Calculated properties

[r²SCAN] TaB2Se4 [P3m1] (remark: the magnetic order is undecided): total magnetic moment per atom = 0.10 μB per atom
[HSE06] orthorhombic GeSe: computed energy band gap = 1.14 eV; vs experimental value: band gap 1.2 eV (optical)
[r²SCAN] AcRhH3 [Pm-3m]: average volume per atom = 11.7 A^3/atom
[r²SCAN+rVV10, from the optical spectrum] 1201-type TlSr2CuO5: intraband plasma frequency = 2.18 eV
[Boltzmann equation in PET-MAD, on a structure that the potential relaxed and DFT didn't] Fr3AgSi4 (francium silver silicide) [Pmmn], temperature: 300: proportion of lattice thermal conductivity due to interband phonon tunnelling at 300 K (Boltzmann transport, machine-learned interatomic potential) = 15 %, MLIP-BTE ratio of four-phonon to total scattering for heat-conducting modes at T = 300 K = 23 %, thermal-conductivity-weighted median phonon mean free path at 300 K from the BTE with a machine-learning interatomic potential = 6.5 nm
[a learned potential, harmonic, on a structure that the potential relaxed and DFT didn't] K3Na3Al2F12 (potassium sodium aluminum fluoride) [Ia-3d]: minimum optical mode frequency at Γ from a machine-learning force field (MLFF, imaginary modes negative) = 59 cm^-1, highest zone-centre mode wavenumber from an ML force field neglecting LO/TO splitting = 643 cm^-1, minimum phonon frequency over cell-doubling q-points with a machine-learned interatomic potential (negative values denote imaginary frequencies) = 53 cm^-1, largest imaginary phonon frequency from a machine-learning potential (given as negative, 0 if none) = 0 cm^-1, maximum phonon frequency (machine-learning potential) = 648 cm^-1, MLIP-predicted mean phonon wavenumber = 281 cm^-1
[PBEsol] SrNi2Ge2 (strontium nickel germanide) [I4/mmm]: total magnetic moment per atom = 0.00 μB per atom
[HSE06] Mg2CdAs2 [P3m1]: average volume per atom = 21.8 A^3/atom
[r²SCAN] CsTaWO6 [Cm]: εs = 19.8
[phonons alone in r²SCAN, at 300 K] ThAuGe (thorium gold germanide) [P3m1]: mean free path of conduction electrons at 300 K with the r2SCAN meta-GGA = 3.2 nm
[r²SCAN+rVV10] Na2PdS2 (sodium palladium sulfide) [Cmc21] (remark: without LO-TO splitting): highest Γ-point phonon frequency = 335 cm^-1
[r²SCAN+rVV10] K2P2O5F2 [C2/c]: average volume per atom = 14.9 A^3/atom; vs experimental value: volume 15.64 Å³/atom (diffraction)
[r²SCAN] MgPd2Sn intermetallic [I4/mmm]: volumetric mass density = 8.83 g/cm^3, energy relative to competing phases = 11 meV per atom, atomization energy per atom = 3.95 eV atom⁻¹, density of states at the Fermi level = 0.29 per eV per atom
[r²SCAN+rVV10] Y2NiAs2 (yttrium nickel arsenide) [P63/mmc]: total magnetic moment per atom = 0.00 μB per atom
[r²SCAN] LuTe (lutetium telluride) [P63/mmc]: room-temperature resistivity = 52.2 μΩ-cm
[a calculation of effective masses (r²SCAN on HSE06's structure, without spin-orbit coupling)] cristobalite-type PON [I212121]: minimum eigenvalue of the hole effective-mass tensor = 1.58 m₀, hole effective mass in the heaviest direction = 3.34 m₀, energy separation to the next band at the valence band maximum = 1.95 eV, smallest splitting between the lowest and next conduction bands near the conduction band minimum = 0.15 eV, smallest separation ΔE_min to the next band for near-edge hole states = 1.72 eV
[r²SCAN+rVV10] Rb2CuRhBr6 (rubidium copper rhodium bromide) [I4/m]: total magnetic moment per atom = 0.00 μB per atom
[phonons alone in r²SCAN, at 300 K] rock salt LaTe [Fm-3m]: electron MFP at 300 K = 5.0 nm
[r²SCAN] Sr2H2(BH4)I [R3m]: ΔHf = -0.71 eV atom⁻¹
[HSE06] GeH [P63mc]: total magnetic moment per atom = 0.00 μB per atom
[a learned potential, Reuss's bound at 300 K, on a structure that the potential relaxed and DFT didn't] Ti5Si3C [P63/mcm]: Reuss-averaged bulk modulus BR at 300 K (ML potential) = 154.6 GPa
[r²SCAN] MgAg6In [Fm-3m]: total magnetic moment per atom = 0.00 μB per atom
[r²SCAN+rVV10] BaCaAs2 (barium calcium arsenide) [P-62m]: total magnetic moment per atom = 0.00 μB per atom
[r²SCAN] TeSe2 [C2], gap: own, wavelength: 589, thickness: 500: computed EP at the smallest direct gap = 2.11 eV